MoSSe (space group P-6m2, hexagonal) (+0.8% biaxial strain parallel to (0001)) was studied in PBE+SOC, where its calculated smallest valence-to-conduction band gap at the same k-point equals 0.657 eV.
KMgLaWO6 (space group F-43m, cubic) was studied in PBE, where its formation enthalpy equals -2.6 eV atom⁻¹.
A freestanding sheet of ZrSe2 (zirconium diselenide) (uniaxial strain of +3% in the sheet plane, transverse to the shortest primitive vector) was studied in PBE, where its calculated E_gap equals 0.4 eV.
Within EAM (force field), FeCoPd (space group P3m1, trigonal) (uniaxial ε_[0001] = +2%, ε⊥ = 0) is found to have a strain energy of 4.200 meV per atom and a uniaxial stress (+ tensile, − compressive) of 5.223 GPa.
Ca2Y2CAs2 (space group P-6m2) (+4.5% shear strain between [0001] and [1-100]) was studied in PBE, where its calculated E_gap equals 0.0 eV.
CdZnTe2 (space group P3m1) (at 6 GPa) was studied in PBEsol, where its atomic volume equals 28 Å3/atom.
Ti3SnO8 (space group C2/m) was studied in PBEsol, where its calculated E_gap equals 1.6 eV.
Cd4SSe2Te (space group Pm, monoclinic) (+1.5% biaxial strain parallel to (010)) was studied in Stillinger-Weber (force field), where its atomic volume equals 29 Å3/atom.
Within PBE+U, Ni3Nb2O8 (space group C2/c, monoclinic) is found to have an atomic volume of 11 Å3/atom.
Within PET-OMat-S (machine-learned potential), BaMnSb2 (space group I4/mmm, tetragonal) (at 4 GPa) is found to have an atomic volume of 28 Å3/atom. In experiments on BaMnSb2 (I4/mmm) at ambient pressure, the volume is 31.22 Å³/atom (diffraction).
Within LDA, CdZnO2 (space group P3m1, trigonal) (-1.5% biaxial strain parallel to (0001)) (remark: without LO-TO splitting) is found to have a maximum zone-center phonon frequency (no LO-TO splitting) of 577 cm-1.
Within PBEsol, θ-Ni2Si (space group P63/mmc) is found to have a formation enthalpy of -0.6 eV atom⁻¹. Experiment gives Ni2Si (anti-PbCl2 type, low-temperature form, Pnma) a formation enthalpy of -132 kJ/mol (298 K).
A freestanding sheet of MoSe2 (molybdenum diselenide) (uniaxial strain of +2.4% in the sheet plane, transverse to the shortest primitive vector) was studied in TPSS, where its ionization energy equals 5.4 eV.
MnCoNi2 (space group Pmmm, orthorhombic) (under uniaxial strain of -1.5% in the [001] direction) was studied in WC, where its magnetic moment equals 0.0 Bohr magnetons per atom.
Ba2ZnWO6 (space group Fm-3m) (+1.2% uniaxial strain along [110]) was studied in HSE06@PBE, where its calculated E_gap equals 4.8 eV.
Within vdW-DF, HfMoPt8 (space group P-1, triclinic) (under uniaxial strain of -1.2% in the [001] direction) is found to have a calculated E_gap of 0.0 eV.
Within MACE-MPA-0 (machine-learned potential), MoRe3 (space group P6_3/mmc, hexagonal) is found to have an atomic volume of 15 Å3/atom.
Within vdW-DF-C09, CuBiO2 (space group Immm) (-1.5% biaxial strain in the (010) plane) (remark: doubtful) is found to have a directional harmonic mean hole mass ⟨1/mh*⟩⁻¹ of 1.375 m_0.
Within revTPSS, Li4WO4 (space group I4/m, tetragonal) (remark: doubtful: it includes the strain energy of another functional's geometry) is found to have a formation enthalpy of -1.9 eV atom⁻¹.
Within PW91, NiAs-type CrTe (space group P63/mmc) (no spin) is found to have a DOS within ~0.4 eV of EF of 1.040 states/eV per atom.
SnOS (space group P2_13, cubic) was studied in r²SCAN, where its calculated smallest valence-to-conduction band gap at the same k-point equals 0.769 eV.
3R-MoS2 (space group R3m) (at 1 GPa) was studied in LDA, where its calculated E_gap equals 0.6 eV.
Within GW (G0W0 from PBEsol), GaScO3 (space group R3m) is found to have a calculated E_gap of 3.5 eV.
In2PI (space group R3m, rhombohedral) (at 1 GPa) was studied in PBE+D3, where its directional harmonic mean hole mass ⟨1/mh*⟩⁻¹ equals 0.410 m_0.